Calculated properties

According to MACE-MPA-0 (machine-learned potential), rock-salt SnSb (Fm-3m) (-2% uniaxial strain along [111]) has an average volume per atom of 29.2 Å3/atom. Experiment gives unstrained SnSb (Fm-3m) a volume of 28.79 Å³/atom (diffraction).
At the PW91 level, ordered Ge0.5Si2.5N4 (F-43m) shows an average volume per atom of 8.7 Å3/atom.
According to DFT (r2SCAN), wurtzite BP (-1% biaxial strain in the (0001) plane) has an average volume per atom of 11.4 Å3/atom. When unstrained BP (F-43m) is measured, the volume is 11.77 Å³/atom (diffraction).
At the PBE+U level, cubic TiSrO3 shows an average volume per atom of 12.4 Å3/atom. As measured, TiSrO3 (Pm-3m) has a volume of 11.85 Å³/atom (diffraction).
According to r²SCAN+rVV10, Ti2BiKO6 (I-42m) has an average volume per atom of 11.7 Å3/atom.
According to PET-OMat-S (machine-learned potential), FeCoB2 (Pmn21) (+1.5% biaxial strain in the (001) plane) has an average volume per atom of 8.0 Å3/atom.
At the LAK level, epsilon-FeSi (P213) shows an average volume per atom of 10.9 Å3/atom.
According to SevenNet-l3i5 (machine-learned potential), Ga4ZnCdO8 (F-43m) (at 10 GPa) has an average volume per atom of 10.8 Å3/atom.
According to rev-vdW-DF2, ordered Sn0.25Ge0.75Te (Pm) has an average volume per atom of 29.0 Å3/atom.
At the DFT (LDA) level, ZnSnPAs (I212121) shows an average volume per atom of 23.4 Å3/atom.
According to DFT (r2SCAN), WSe3 (Pm-3m) has an average volume per atom of 29.5 Å3/atom.
At the DFT-PBEsol level, InZnScO4 (R3m) (+3% biaxial strain in the (0001) plane) shows an average volume per atom of 13.0 Å3/atom.
At the DFT (LDA) level, Ge2SbGaS5 (P3m1) shows an average volume per atom of 19.4 Å3/atom.
According to DFT-PBEsol, Co6NbW (P-6m2) (remark: doubtful) has an average volume per atom of 11.3 Å3/atom.
At the PET-OMat-S (machine-learned potential) level, MnP-type FeP (-1.5% biaxial strain in the (001) plane) shows an average volume per atom of 11.1 Å3/atom. As measured, unstrained FeP (Pnma) has a volume of 11.80 Å³/atom (diffraction).
At the vdW-DF-C09 level, VWC2 (Pmm2) (-1.5% biaxial strain in the (100) plane) shows an average volume per atom of 9.6 Å3/atom.
According to PET-OMat-S (machine-learned potential), Co9NbTa2 (P-3m1) (+3% uniaxial strain along [11-20]) has an average volume per atom of 12.2 Å3/atom.
At the PET-OMat-S (machine-learned potential) level, Si2CGe (R3m) shows an average volume per atom of 15.3 Å3/atom.
At the DFT (LDA) level, MoWS2Se2 (P-6m2) (+1% uniaxial strain along [1-100]) shows an average volume per atom of 18.4 Å3/atom.
At the MACE-MPA-0 (machine-learned potential) level, BiNiRhLi (F-43m) shows an average volume per atom of 15.6 Å3/atom.
According to DFT-PBEsol, TaTiN2 (P3m1) (+0.8% biaxial strain in the (0001) plane) has an average volume per atom of 12.4 Å3/atom.
According to PBE+D3(BJ), tetragonal SnO (-2% biaxial strain in the (001) plane) has an average volume per atom of 17.0 Å3/atom. Experimentally, unstrained SnO (P4/nmm) has a volume of 17.48 Å³/atom (diffraction).
According to GFN1-xTB (tight binding), SnSi2 (P-3m1) has an average volume per atom of 24.9 Å3/atom.
According to DFT-PBE, SnGeO4 (F-43m) has an average volume per atom of 25.2 Å3/atom.
According to rev-vdW-DF2, MoW3Se7Te (P3m1) (+3% uniaxial strain along [1-100]) has an average volume per atom of 21.6 Å3/atom.
At the DFT (LDA) level, GaHF2 (P4/mmm) shows an average volume per atom of 12.0 Å3/atom.
According to DFT (LDA), Bi2Nb3Sc3 (Amm2) (at 2 GPa) has an average volume per atom of 19.7 Å3/atom.
At the PET-OMat-S (machine-learned potential) level, Fe3Co5B4 (Amm2) shows an average volume per atom of 8.8 Å3/atom.
At the DFT-PBEsol level, PbBaPBr (Pmm2) shows an average volume per atom of 42.8 Å3/atom.
At the PBE+D3(BJ) level, HgCd7S6Te2 (P3m1) (-1% biaxial strain in the (0001) plane) shows an average volume per atom of 26.7 Å3/atom.
According to DFT-PBE, hcp Nb has an average volume per atom of 18.6 Å3/atom. When Nb (Im-3m) is measured, the volume is 18.07 Å³/atom (diffraction).
According to AM05, NiCo2Fe3 (P4/mmm) (-3.6% biaxial strain in the (001) plane) has an average volume per atom of 11.0 Å3/atom.